Calculated properties

We ran MACE-MPA-0 (machine-learned potential) on KLaHf2O6 (Pmm2) and found that its Hill shear modulus is 78.37 GPa, its E_VRH is 199.1 GPa, its Poisson's ratio (Hill) is 0.270, its isotropic aggregate VP is 5.793 km/s, its polycrystalline shear wave velocity is 3.250 km/s and its Debye temperature from elastic constants is 445.5 K. When trigonal selenium (P3_221) is calculated with r²SCAN+D3(BJ), the C33 is 89.15 GPa, the C44 is 21.83 GPa and the Poisson's ratio (Hill) is 0.262. Measurements on it find a C33 of 83.6 GPa (single crystal), a C44 of 18.3 GPa (single crystal) and a Poisson's ratio of 0.27 (trigonal, isotropic value calculated from elastic data). We ran PET-OMAD-S+D3(BJ) (machine-learned potential) on InHF2 (P4/mmm) (-2.4% biaxial strain in the (001) plane) and found that its energy difference ΔE with respect to the unstrained lattice is 16.34 meV/atom and its mean in-plane stress (negative in compression) is -7.164 GPa. When beta-NaFeO2-type zinc germanium nitride (-1.5% uniaxial strain along [010]) is calculated with GGA-PBE, the hole effective mass mh* harmonically averaged over directions is 0.468 m0, the energy difference ΔE with respect to the unstrained lattice is 2.100 meV/atom and the σ (uniaxial, tension positive) is -3.718 GPa. When GeC5 (P3m1) is calculated with PET-MAD-S 1.6 (machine-learned potential), the formation enthalpy is 0.76 eV atom⁻¹. We ran PBE+D3(BJ) on aluminum antimonide (AlSb) (-1.2% biaxial strain in the (111) plane) and found that its average volume per atom is 28.9 Å^3/atom. When unstrained AlSb (F-43m) is measured, the volume is 28.86 Å³/atom (diffraction). When ordered CuGa0.5Al0.5Te2 (I-4) (-1.2% uniaxial strain along [100]) is calculated with GGA-PBE, the average electron effective mass is 0.06 m0. We ran GGA-PBE on wolframite-type iron tungstate (+0.75% shear strain between [100] and [010]) and found that its magnetic moment per atom is 0.67 μ_B/atom. We ran GGA-PBE on TiMoN2 (P-3m1) (on the lattice of HfMoN2) (remark: doubtful) and found that its D(E) averaged from about 0.2 eV below to about 0.2 eV above EF is 0.345 states/eV per atom. We ran GGA-PBE on LaYAl2O6 (R32) (+0.75% biaxial strain in the (10-10) plane) (remark: doubtful: the cells may differ in a second way, such as a distortion that only some of them made, so their differences needn't come from the stated change) and found that its energy difference ΔE with respect to the unstrained lattice is 0.127 meV/atom and its mean in-plane stress (negative in compression) is 2.366 GPa. When Cd3Pb2Se4Te (Cm) is calculated with GGA-PBE, the hole effective mass mh* harmonically averaged over directions is 0.406 m0. When PtIrGeSi (Pm) is calculated with GGA-PBEsol, the average volume per atom is 15.1 Å^3/atom. When NiAgIn2 (P2/m) is calculated with GGA-PBEsol, the ρ is 8.541 g cm⁻³, the average nearest-neighbor distance is 2.656 Å, the lattice parameter a is 5.574 Å, the unit-cell edge length b is 4.467 Å, the angle between the a and c axes of the conventional cell is 91.11 degrees and the mean bond length between the Ag site and its 10 nearest neighbours is 2.775 Å. We ran HSE06 hybrid DFT on Ge7Si3 (R3m) (+3% uniaxial strain along [0001]) and found that its calculated minimum direct band gap is 0.902 eV. When BiAs3Se2Te4 (Imm2) is calculated with r2SCAN meta-GGA, the formation enthalpy is 0.10 eV atom⁻¹. We ran GGA-PBE on FeZnAsCl (Cm) (remark: doubtful) and found that its D(E) averaged from about 0.4 eV below to about 0.4 eV above EF is 0.721 states/eV per atom.